Calculated properties

orthorhombic SrCo8P5 (Pmmn) was studied in DFT-PBE, where its E_f equals -0.7 eV per atom.

Within AM05, monoclinic Ga2AlP3 (Cm) (remark: doubtful) is found to have a CBM effective mass of 0.29 m_0.

Within revTPSS, beta-tin germanium is found to have a volume of 18 A^3/atom. Experiment gives Ge (Fd-3m) a volume of 22.64 Å³/atom (298 K, diffraction).

AgIn (R-3m) was studied in r2SCAN+rVV10 (remark: doubtful), where its mean carrier speed at the Fermi energy equals 12.91 10⁵ m/s.

trigonal Ga6P5As (P3m1) was studied in PBE+D3, where its volume equals 21 A^3/atom.

gamma-molybdenum monocarbide (P-6m2) was studied in DFT-PBEsol, where its elastic Debye temperature θD equals 824.9 K. In experiments on MoC (phase not stated), the Debye temperature is 620 K.

tetragonal RuWO5 (I4mm) (at 3 GPa) was studied in DFT-PBEsol, where its lattice parameter a equals 5.196 Å, its cell length c equals 8.457 Å, its crystallographic density Dx equals 5.308 g/cc, its average distance from each atom to its closest neighbor equals 1.833 Å, its minimum distance from W to its nearest neighbors equals 1.778 Å and its maximum distance from W to its first-shell neighbors equals 1.855 Å.

Within DFT-PBEsol, orthorhombic PbAl2ZrO6 (Imm2) is found to have a lattice parameter a of 5.371 Å, a length of lattice vector b of 7.440 Å, a cell length c of 5.264 Å, a crystallographic density Dx of 7.079 g/cc, an average distance from each atom to its closest neighbor of 1.966 Å and a minimum distance from Pb to its nearest neighbors of 2.313 Å.

Within DFT-r2SCAN, monoclinic Cu2PbO2 (C2/c) (+3.38% shear strain between [001] and [010]) is found to have a ΔE vs. the undeformed cell of 1.162 meV per atom and a shear stress τ of 0.746 GPa.

Within PET-MAD-S 1.6 (machine-learned potential), Hg5S3Se2 (R3m) is found to have a bulk modulus K of 50 GPa.

Within DFT-r2SCAN, trigonal Al2PAs (P3m1) (+1.2% shear strain between [0001] and [1-100]) is found to have a hole effective mass mh* harmonically averaged over directions of 0.384 m_0, a ΔE vs. the undeformed cell of 0.373 meV per atom and a shear stress τ of 0.460 GPa.

Within PBE+D3(BJ), Ga4PN2Sb (I-42m) is found to have a bulk modulus K of 94 GPa.

Within PET-OMAD-S (machine-learned potential), hexagonal GeSb4Te7 (P-3m1) (remark: doubtful: it includes the strain energy of another functional's geometry) is found to have an E_f of -0.1 eV per atom. Experiment gives GeSb4Te7 (P-3m1) a formation enthalpy of -135.32 kJ/mol (layered tetradymite-like, 298 K, silver-saturated, extrapolated from 455-505 K, EMF of galvanic cells).

orthorhombic Ta3W5 (Pmmm) was studied in DFT (LDA), where its elastic Debye temperature θD equals 331.8 K.

Within DFT-PBE, tausonite (strontium titanium oxide) (+1.5% uniaxial strain along [001], other dimensions held) (remark: without LO-TO splitting) is found to have a highest-frequency Γ mode without LO–TO splitting of 501 cm^-1. Experimentally, unstrained SrTiO3 (cubic perovskite, Pm-3m) has a highest zone-centre phonon of 546.1 cm⁻¹ (single crystal, 300 K, FTIR reflectivity).

Within DFT-r2SCAN, hexagonal SnZnO2 (P-6m2) (remark: doubtful: it includes the strain energy of another functional's geometry) is found to have an E_f of -1.0 eV per atom.

tetragonal Fe2Co3Ni3 (P-4m2) was studied in vdW-DF-cx, where its volume equals 11 A^3/atom.

orthorhombic Pb4SSeTe2 (Pmm2) was studied in PET-OMAD-S (machine-learned potential), where its frequency of the lowest Γ-point optical mode (negative values denote imaginary frequencies) equals -64.26 cm^-1.

Within MACE-MPA-0 (machine-learned potential), orthorhombic K2Ag8Te3Se3 (Pmm2) is found to have an E_f of -0.3 eV per atom.

Within RPBE, a sheet of BiSbTe3 is found to have an IP of 5.0 eV.

tetragonal Sr2ZrSnO6 (P4/mmm) was studied in DFT-PBEsol, where its volume equals 14 A^3/atom.

Within DFT (LDA), rhombohedral SbBN2 (R3) (remark: doubtful) is found to have a hole effective mass mh* harmonically averaged over directions of 3.333 m_0.

rhombohedral Zn5Ga3 (R-3m) was studied in PET-OMAD-S (machine-learned potential), where its bulk modulus K equals 72 GPa.

Within DFT-PBE, α-LiAlO2 (R-3m) (at 6 GPa) is found to have a volume of 8 A^3/atom. As measured, LiAlO2 (P41212) at ambient pressure has a volume of 10.43 Å³/atom (345 K, diffraction).

PbGeO4 (I41md) was studied in PBE+D3(BJ), where its volume equals 12 A^3/atom.

Within rigid-ion Morse (force field), monoclinic CaTiSiO5 (calcium titanium silicate) (C2/c) (+4.5% biaxial strain in the (100) plane, other dimensions held) is found to have a ΔE vs. the undeformed cell of 47.05 meV per atom and an average in-plane normal stress (+ tensile, − compressive) of 12.69 GPa.

tetragonal Hf4ZrTiSi2O16 (P-4m2) was studied in DFT (LDA), where its E_f equals -3.6 eV per atom.

Within rev-vdW-DF2, trigonal HfVS4 (P-3m1) (-2.4% biaxial strain in the (0001) plane) is found to have an average in-plane normal stress (+ tensile, − compressive) of -4.138 GPa.

Within CHGNet 0.3.0 (machine-learned potential), Ruddlesden-Popper Sr2TiO4 (I4/mmm) (at 2 GPa) is found to have a volume of 14 A^3/atom. In experiments on Sr2TiO4 (I4/mmm) at ambient pressure, the volume is 13.58 Å³/atom (diffraction).

hexagonal ReWSe2Te2 (P-6m2) was studied in rev-vdW-DF2, where its crystallographic density Dx equals 9.338 g/cc, its average distance from each atom to its closest neighbor equals 2.631 Å, its lattice parameter a equals 3.482 Å, its cell length c equals 13.26 Å and its average Re-site bond length (6 nearest neighbors) equals 2.534 Å.

Within DFT-PBEsol, monoclinic Sn3GeSi2N8 (Pm) (+3% biaxial strain in the (001) plane) is found to have a maximum distance from Sn to its first-shell neighbors of 2.087 Å and a (001) out-of-plane strain of -2.560 %.

A sheet of GeSe (+1.5% biaxial strain in its plane) was studied in PBEsol+SOC, where its E_vac − E_CBM equals 3.5 eV.